First-principles data

We ran HSE on V$_6$NiP (No. 200) and found that its calculated band gap is 0.00 eV.
When Pt4Ru5 (I4/mmm) is calculated with BLYP, the calculated band gap is 0.00 eV.
We ran mBJ on Bi$_2$Si$_2$O$_7$ (No. 12) ((001)-plane biaxial strain: +1%, cell clamped out of plane) and found that its calculated band gap is 3.48 eV.
We ran WC on HfTa$_2$TiO$_8$ (No. 10) and found that its calculated band gap is 0.00 eV.
When rubidium triiodoplumbate (RbPbI$_3$) (No. 167) is calculated with DD-RSH-CAM, the calculated band gap is 2.88 eV.
When LiH$_3$N$_3$C$_3$Se$_3$Cl (No. 160) is calculated with B3LYP, the calculated band gap is 2.34 eV.
When niobium(IV) fluoride (NbF$_4$) (No. 139) is calculated with HISS, the calculated band gap is 0.00 eV.
When Sc$_4$Li$_4$Te$_7$Se (No. 160) is calculated with evGW0@PBEsol, the calculated band gap is 1.54 eV.
When C$_{10}$H$_{24}$Cu$_2$N$_4$O$_8$ (No. 2) is calculated with LDA (remark: not the ground state), the calculated band gap is 0.63 eV.
We ran HSE on Ir3Pb7 (Im-3m) and found that its calculated band gap is 0.00 eV.
When Pt$_2$Ni$_3$ (No. 71) is calculated with r²SCAN, the calculated band gap is 0.00 eV.
We ran WC on cinnabar-type cadmium(II) telluride (remark: doubtful: the gap is so narrow that the bands may be crossed or inverted) and found that its calculated band gap is 0.06 eV. As measured, CdTe (zincblende, F-43m) has a band gap of 1.49 eV (298 K, direct).
When RhPt5 (P4/mmm) (+4.5% biaxial strain in the (001) plane) is calculated with AM05, the calculated band gap is 0.00 eV.
When HfSnMgN (No. 63) is calculated with MS-B86bl, the calculated band gap is 0.00 eV.
When Ga$_2$Se$_2$Te (No. 109) (-1% (100) biaxial strain) is calculated with HSE, the calculated band gap is 2.58 eV.
We ran r²SCAN on ordered Mg$_{0.5}$Zn$_{0.5}$O (No. 156) (uniaxial strain ∥ [11$\bar{2}$0]: -3%) and found that its calculated band gap is 2.25 eV. Experiment gives Mg0.5Zn0.5O (alloy, P63mc) a band gap of 4.5 eV (film).